r2SCAN meta-GGA run on BaHfN2 (space group P4/nmm) finished: calculated widest DOS gap near the Fermi level EF = 1.671 eV, calculated energy separation between the highest filled and lowest empty states = 1.671 eV; vs observed: band gap = 2.17 eV (polycrystal, optical absorption edge)
CAM-B3LYP run on AgCu2PSe4 (space group I-42m), Co substituting for Cu, 1 in 8 (remark: doubtful) finished: calculated widest DOS gap near the Fermi level EF = 2.998 eV, calculated energy separation between the highest filled and lowest empty states = 2.998 eV
r2SCAN meta-GGA run on defect chalcopyrite manganese thiogallate finished: calculated widest DOS gap near the Fermi level EF = 2.042 eV, calculated energy separation between the highest filled and lowest empty states = 2.042 eV; vs observed: band gap = 3.75 eV (single crystal, along c, spectroscopic ellipsometry)
HSE06 hybrid DFT run on Y3PO3 (space group P-1), F substituting for O (site 3 of 3), 1 in 12 finished: calculated widest DOS gap near the Fermi level EF = 1.438 eV, calculated energy separation between the highest filled and lowest empty states = 0.411 eV, total spin moment per cell = 1 Bohr magnetons, largest local spin magnetic moment μ_spin = 0.121 Bohr magnetons
HISS run on iron(II) selenate (FeSeO4) (space group Pmn2_1), N_O center (site 1 of 3), 3.12% N doping (remark: not the ground state; doubtful) finished: calculated widest DOS gap near the Fermi level EF = 3.275 eV
N12-SX run on InGa3P2Sb2 (space group P-4m2), neutral P-on-Sb antisite, 32-atom cell finished: calculated widest DOS gap near the Fermi level EF = 0.851 eV, calculated energy separation between the highest filled and lowest empty states = 0.851 eV
HSE06 hybrid DFT run on Ba2In2O5 (space group P4/mmm) finished: calculated widest DOS gap near the Fermi level EF = 1.510 eV, calculated energy separation between the highest filled and lowest empty states = 1.510 eV; vs observed: Ba2In2O5 (Ima2): optical gap = 2.94 eV (at an unstated temperature, by diffuse reflectance spectroscopy, on a polycrystal)
DD-r2SCANH run on Rb2MgMnF6 (space group P4/mmm), neutral Mn interstitial, 30-atom cell (remark: not the ground state; doubtful) finished: calculated widest DOS gap near the Fermi level EF = 3.268 eV
HSE06 hybrid DFT run on In3S6Sc (space group R3), Ti_In center (site 1 of 3), sublattice concentration 1/12 (remark: doubtful) finished: calculated widest DOS gap near the Fermi level EF = 1.660 eV, calculated energy separation between the highest filled and lowest empty states = 1.660 eV
DFT (PBEsol) run on copper(I) tetracyanoborate (CuBC4N4) (space group P-43m), As_N center, sublattice concentration 1/16 finished: calculated widest DOS gap near the Fermi level EF = 2.703 eV, calculated energy separation between the highest filled and lowest empty states = 2.703 eV
r2SCAN meta-GGA run on ordered CdSe0.625Te0.375 (space group P3m1) finished: calculated widest DOS gap near the Fermi level EF = 0.555 eV, calculated energy separation between the highest filled and lowest empty states = 0.555 eV
B1WC run on AgINi2O6 (space group R3) finished: calculated widest DOS gap near the Fermi level EF = 1.096 eV, calculated energy separation between the highest filled and lowest empty states = 1.096 eV, largest local spin magnetic moment μ_spin = 1.578 Bohr magnetons
DFT (PBEsol) run on Al5InP2Sb4 (space group P1) finished: calculated widest DOS gap near the Fermi level EF = 0.334 eV, calculated energy separation between the highest filled and lowest empty states = 0.334 eV
HSE06 hybrid DFT run on magnesium germanium arsenide (MgGeAs2) (space group I-42d) finished: calculated widest DOS gap near the Fermi level EF = 1.513 eV, calculated energy separation between the highest filled and lowest empty states = 1.513 eV
r2SCAN0 run on HfNiSi (space group R-3m) (remark: doubtful) finished: calculated widest DOS gap near the Fermi level EF = 1.084 eV, calculated energy separation between the highest filled and lowest empty states = 1.084 eV
HSE06 hybrid DFT run on scandium oxyiodide (ScOI), F_O center (site 2 of 2) in a sheet, sublattice concentration 1/8 finished: calculated widest DOS gap near the Fermi level EF = 2.946 eV, calculated energy separation between the highest filled and lowest empty states = 0.000 eV